crystal & space group & system & theory & remark & calculated band gap [eV] & lab value \\
\hline
rhombohedral Mo6MnSe8 & No. 148 & - & DFT-PBEsol & - & 0.00 & - \\
trigonal AgAuBr2 & No. 156 & - & PBE0 & doubtful: the step to a band edge, which was taken from another method's bands, may not hold here & 1.61 & - \\
SnGeO4 & Cmmm & +3% uniaxial strain along [100] & HSE06@PBE & - & 2.55 & - \\
orthorhombic NbSn3Se8 & No. 65 & at 1 GPa & DFT-r2SCAN & - & 0.00 & - \\
trigonal Ga2PAs & No. 156 & +3% shear strain between [11-20] and [1-100] & GW (G0W0 from PBEsol) & - & 1.39 & unstrained GaP0.5As0.5 (alloy, F-43m): band gap = 2.05 eV \\
hexagonal Cd2AsF & No. 187 & - & DFT-r2SCAN & - & 0.00 & - \\
orthorhombic La2Ni2Ga3Al & No. 38 & -1.5% biaxial strain in the (010) plane & DFT-PBE & - & 0.00 & - \\
rhombohedral GaAlN2 & No. 166 & - & DFT-HSE06 & - & 3.73 & - \\
PbS & P63/mmc & - & PBEsol+U & - & 1.29 & PbS (phase not stated): band gap = 0.4 eV (195 K) \\
CaTiO3 & Amm2 & - & DFT-PBE & - & 2.36 & CaTiO3 (Pnma): band gap = 3.5 eV (approximate value) \\
K2NiF4-type Rb2MnF4 & - & - & DFT-PBE & - & 2.35 & - \\
HfSnSSe3 & P3m1 & -2% biaxial strain in the (0001) plane & PBE0 & - & 1.54 & - \\
cubic Cs2NaAlCl6 & No. 225 & -1% biaxial strain in the (001) plane & PBE0@PBE & - & 6.36 & - \\
Sb4Se3Te3 & - & two-dimensional crystal, +1.5% biaxial strain in its plane & HSE06@PBE & - & 0.96 & - \\
B1 NdTe & - & - & LDA (VWN) & - & 0.00 & - \\
monoclinic InGaAlSb3 & No. 8 & started as Cm (form 1) & DFT (LDA) & - & 0.20 & - \\
PtSSe & - & two-dimensional crystal, -1.5% biaxial strain in its plane & BLYP & - & 1.53 & - \\
monoclinic Ge2Si3 & No. 12 & - & HSE06@PBE & - & 1.00 & - \\
monoclinic HfZr3O8 & No. 12 & -1.5% uniaxial strain along [010] & PBE0@PBE & - & 6.36 & - \\
Cs2BaPbBr6 & P4/mmm & - & DFT (LDA) & - & 2.21 & - \\
rhombohedral SnMgSTe & No. 160 & -1% biaxial strain in the (0001) plane & DFT (LDA) & - & 0.00 & - \\
fluorite MgF2 & - & -3% uniaxial strain along [110] & PBE0@PBE & - & 9.18 & unstrained MgF2 (P42/mnm): band gap = 12.4 eV (reflectance) \\
ZrSiO4 & Cmmm & - & DFT (LDA) & - & 1.08 & ZrSiO4 (amorphous): band gap = 6.0 eV \\
orthorhombic SnGeSeTe & No. 26 & +2% biaxial strain in the (100) plane & HSE03 & - & 0.66 & - \\